1. chalcopyrite ZnSiAs2, pressurized to 1 GPa: DD-RSH-CAM theoretical smallest valence-to-conduction band gap at the same k-point 1.764 eV; vs measured: ZnSiAs2 (chalcopyrite, I-42d) at ambient pressure: smallest direct gap = 2.13 eV (298 K)
2. KYTe2 in P-3m1: HSE06 theoretical band gap Eg 2.09 eV
3. cubic LaScZn2 in Fm-3m: PBEsol Drude ħω_p (rms average over x, y and z) 3.580 eV, orientation-averaged ρλ product 12.38 10⁻¹⁶ Ω m², Poisson's ratio (Voigt–Reuss–Hill average) 0.316, vL (polycrystal) 4.076 km s⁻¹, speed of sound (shear waves, polycrystal) 2.113 km s⁻¹, Debye temperature ΘD from the average sound velocity 251.9 K
4. orthorhombic TiW2MoSi8 in Cmmm: HSE06 ΔEf -0.43 eV atom⁻¹
5. MgZn2O3 in I4/mmm, at 3 GPa: evGW@r2SCAN theoretical smallest valence-to-conduction band gap at the same k-point 5.466 eV; vs measured: MgZn2O3 (alloy, P63mc): band gap = 3.99 eV (film, optical transmission)
6. cubic RuCuGaAl in F-43m: HSE06 ΔEf -0.36 eV atom⁻¹
7. tetragonal La6Zn4AlSn in I4/mmm: rev-vdW-DF2 mean density of states in a window of roughly ±0.4 eV centred on EF 0.898 states/eV per atom
8. Ta2W3C5 in Amm2: r²SCAN ΔEf -0.24 eV atom⁻¹
9. alpha-quartz GeO2, +1.5% biaxial strain parallel to (0001): PBEsol lowest optical phonon frequency at Γ (imaginary shown as negative) 109.0 cm-1, one-third of the trace of the high-frequency dielectric tensor 3.163, n_avg (long-wavelength limit, mean over directions) 1.779, birefringence n∥ − n⊥ relative to the optic axis 0.024; vs measured: unstrained GeO2 (P42/mnm): electronic permittivity = 4.1 (in the basal plane); unstrained GeO2 (crystalline, 4-coordinated Ge, P3121): refractive index = 1.708 (at 589 nm, mean over crystal directions if anisotropic); unstrained GeO2 (hexagonal, P3121): size of the birefringence = 0.04
10. trigonal HgZnS2 in P3m1: HSE06 (remark: without LO-TO splitting) ω_max(Γ) 331 cm-1
11. tetragonal HfAu5Al4 in P4/mmm: vdW-DF2 ΔEf -0.28 eV atom⁻¹
12. wurtzite ZnO in P63mc: Tersoff (force field) (remark: without LO-TO splitting) ω_max(Γ) 662 cm-1; vs measured: highest zone-centre phonon = 552 cm⁻¹ (the silent B1 mode, at 10 K, by inelastic neutron scattering, on a single crystal)
13. trigonal MgZn3O4 in P3m1, uniaxially strained by +2.25% along [0001], zero transverse strain: mBJ theoretical band gap Eg 2.95 eV; vs measured: MgZn3O4 (alloy, P63mc): band gap = 3.83 eV (film, optical absorption)
14. hexagonal LaIrZn in P-6m2, uniaxially strained by +2.4% along [1-100], zero transverse strain: rev-vdW-DF2 mean density of states in a window of roughly ±0.2 eV centred on EF 0.511 states/eV per atom, mean Fermi velocity ⟨vF⟩ 4.183 10⁵ m/s, strain energy per atom 5.353 meV atom⁻¹, uniaxial stress (+ tensile, − compressive) 2.972 GPa
15. orthorhombic Tl3H2Br in Immm, pressurized to 1.5 GPa: PBEsol (remark: without LO-TO splitting) ω_max(Γ) 790 cm-1
16. monoclinic CuHg2AlSeS3 in Cm: HSE06 directional harmonic mean hole mass ⟨1/mh*⟩⁻¹ 0.386 mₑ, E_mix (ref. CuHg2AlS4 and CuHg2AlSe4, both I-42m) 3.594 meV atom⁻¹